Crystal	Symmetry	System	lab value	Method	Remark	Result
BaNiS2	P4/nmm	+1% uniaxial strain along [110]	-	vdW-DF2	-	DOS near E_F (about ±0.2 eV) 0.636 states/eV per atom; strain energy E_s 0.911 meV atom⁻¹; uniaxial tensile stress (negative in compression) 1.181 GPa
B2 GaNi	#221	-	-	DFT-LDA	-	DOS near E_F (about ±0.2 eV) 0.415 states/eV per atom; average v_F 7.441 10⁵ m/s; G_Hill 46.64 GPa; VRH-averaged elastic modulus E 129.1 GPa; c11 204.4 GPa; c12 174.8 GPa
tetragonal In2Mg4SbAs	#123	fixed Li4In2SbAs cell	-	GGA-PBE	doubtful	DOS near E_F (about ±0.2 eV) 0.428 states/eV per atom
tetragonal lithium indium oxide	#123	at a pressure of 10 GPa	-	DFT-LDA	-	DOS near E_F (about ±0.2 eV) 0.069 states/eV per atom
rhombohedral molybdenum cobalt palladium silicide Mo2CoPdSi2	#166	-	-	GGA-PBE	-	DOS near E_F (about ±0.2 eV) 0.662 states/eV per atom
Ti3Nb2CN4	R3m	-	-	GGA-PBE	-	DOS near E_F (about ±0.2 eV) 0.366 states/eV per atom
hexagonal molybdenum tantalum telluride MoTaTe4	#187	-	-	rev-vdW-DF2	-	DOS near E_F (about ±0.2 eV) 0.546 states/eV per atom
Cu2ZnSnO4	P4mm	-	-	revPBE+D3(BJ)	-	DOS near E_F (about ±0.2 eV) 0.267 states/eV per atom
hexagonal intermetallic Sc2In	#194	(10-10) in-plane biaxial strain of -1.2%	-	SCAN	-	DOS near E_F (about ±0.2 eV) 1.315 states/eV per atom
orthorhombic intermetallic Ru3Ir	#25	(010) in-plane biaxial strain of -1.5%	-	r2SCAN meta-GGA	-	DOS near E_F (about ±0.2 eV) 0.780 states/eV per atom; average v_F 6.084 10⁵ m/s; strain energy E_s 15.53 meV atom⁻¹; average in-plane normal stress (+ tensile, − compressive) -12.25 GPa
hexagonal cadmium gallium tin oxide CdGa2SnO6	#187	-	-	SCAN	-	DOS near E_F (about ±0.2 eV) 0.097 states/eV per atom
tetragonal intermetallic MnFeAl2Sn2	#115	-3.6% biaxial strain parallel to (001), zero out-of-plane strain	-	r2SCAN+rVV10	-	DOS near E_F (about ±0.2 eV) 0.333 states/eV per atom; spin polarization near E_F 33.86 %; highest spin magnetic moment among all atomic sites 2.584 μB
cubic triiron aluminide	#225	-	ordered moment 2.14 μB (D03, for Fe, the other Fe site, not Fe1)	r2SCAN+rVV10	-	DOS near E_F (about ±0.2 eV) 0.904 states/eV per atom; average v_F 3.140 10⁵ m/s; spin polarization near E_F -60.74 %; highest spin magnetic moment among all atomic sites 2.496 μB
monoclinic intermetallic Zr2NiZnAl2	#12	(001) in-plane biaxial strain of -1%	-	optB88-vdW	-	DOS near E_F (about ±0.2 eV) 0.717 states/eV per atom
rhombohedral zirconium aluminum carbide Zr5Al2C3	#166	-	-	GGA-PBE	-	DOS near E_F (about ±0.2 eV) 0.305 states/eV per atom
tetragonal aluminum antimonide	#119	-	-	GGA-PBE	-	DOS near E_F (about ±0.2 eV) 0.390 states/eV per atom; average v_F 11.36 10⁵ m/s
cubic cobalt manganese germanide Co2MnGe	#225	-	ordered moment 3.25 μB (for Mn, XMCD)	GGA-PBE	-	DOS near E_F (about ±0.2 eV) 0.329 states/eV per atom; average v_F 5.017 10⁵ m/s; spin polarization near E_F 96.03 %; highest spin magnetic moment among all atomic sites 3.055 μB
SnTe	Fm-3m	on the lattice of GeTe	-	GGA-PBE	doubtful	DOS near E_F (about ±0.2 eV) 0.074 states/eV per atom
tetragonal PbLi2PAs	#99	-	-	DFT-LDA	-	DOS near E_F (about ±0.2 eV) 0.408 states/eV per atom
tetragonal Sn2K2H5Br	#123	at a pressure of 1 GPa	-	GGA-PBE	doubtful	DOS near E_F (about ±0.2 eV) 0.062 states/eV per atom
cubic titanium mononitride	#225	fixed InN cell	-	revPBE	-	DOS near E_F (about ±0.2 eV) 0.703 states/eV per atom; average v_F 4.719 10⁵ m/s
rhombohedral lanthanum bismuth ruthenium oxide LaBiRu2O6	#146	-	-	GGA-PBE	-	DOS near E_F (about ±0.2 eV) 0.611 states/eV per atom; spin polarization near E_F -70.45 %; highest spin magnetic moment among all atomic sites 0.841 μB
NaCl-type tungsten mononitride	-	-	-	GGA-PBEsol	-	DOS near E_F (about ±0.2 eV) 0.627 states/eV per atom; total energy with respect to the WC structure type 397.2 meV atom⁻¹
CsCl-type cobalt aluminide	-	(001) in-plane biaxial strain of +1%	-	GGA-PBE	-	DOS near E_F (about ±0.2 eV) 0.450 states/eV per atom; average v_F 2.775 10⁵ m/s; strain energy E_s 2.279 meV atom⁻¹; average in-plane normal stress (+ tensile, − compressive) 3.125 GPa
Zr2MoN3	P-3m1	-1.6% uniaxial strain along [0001]	-	GGA-PBE	-	DOS near E_F (about ±0.2 eV) 0.514 states/eV per atom
orthorhombic TaTiSiGe	#59	(100) in-plane biaxial strain of -1.2%	-	r2SCAN meta-GGA	-	DOS near E_F (about ±0.2 eV) 0.429 states/eV per atom; strain energy E_s 3.716 meV atom⁻¹; average in-plane normal stress (+ tensile, − compressive) -2.911 GPa
AgIrCo2	P4/mmm	-	-	GGA-PBEsol	-	DOS near E_F (about ±0.2 eV) 1.217 states/eV per atom; average v_F 3.138 10⁵ m/s; spin polarization near E_F -54.50 %; highest spin magnetic moment among all atomic sites 1.815 μB; free-carrier plasma energy averaged over all directions 6.340 eV; Drude ħω_p (ab-plane component) 6.234 eV
hexagonal intermetallic Au2AlSn	#187	uniaxial [0001] strain of -2.25%	-	PW91	-	DOS near E_F (about ±0.2 eV) 0.297 states/eV per atom; average v_F 10.46 10⁵ m/s; strain energy E_s 4.183 meV atom⁻¹; uniaxial tensile stress (negative in compression) -2.830 GPa
monoclinic intermetallic WMo3	#10	+1.5% biaxial strain parallel to (001), zero out-of-plane strain	-	GGA-PBE	-	DOS near E_F (about ±0.2 eV) 0.595 states/eV per atom
tetragonal NbSF2	#123	-4.5% biaxial strain parallel to (001), zero out-of-plane strain	-	MS2	-	DOS near E_F (about ±0.2 eV) 0.382 states/eV per atom; average v_F 5.764 10⁵ m/s; strain energy E_s 81.04 meV atom⁻¹; average in-plane normal stress (+ tensile, − compressive) -16.60 GPa
AlB2-type tantalum diboride	#191	-	-	r2SCAN meta-GGA	-	DOS near E_F (about ±0.2 eV) 0.321 states/eV per atom; average v_F 9.067 10⁵ m/s
cubic nickel diarsenide	#225	uniaxial [110] strain of +1%	-	DFT-LDA	-	DOS near E_F (about ±0.2 eV) 0.303 states/eV per atom; average v_F 5.527 10⁵ m/s